scheelite-type hafnium silicate [I4_1/a, tetragonal], -2.4% biaxial strain in the (110) plane by r²SCAN (remark: without LO-TO splitting) → highest Γ-point phonon frequency 944 cm⁻¹ [expt.: unstrained HfSiO4 (I41/amd): highest zone-centre phonon 1018 cm⁻¹ (Raman spectroscopy)]
lithium copper aluminum sulfide (LiCuAl2S4) [I-4, tetragonal] by LDA (remark: without LO-TO splitting) → highest Γ-point phonon frequency 442 cm⁻¹
ZrAs2O6F2 [P-3m1, trigonal], at 8 GPa by rVV10 (remark: without LO-TO splitting) → highest Γ-point phonon frequency 985 cm⁻¹
AgPS [Pnma], +1.2% biaxial strain in the (001) plane by PBEsol (remark: without LO-TO splitting) → highest Γ-point phonon frequency 497 cm⁻¹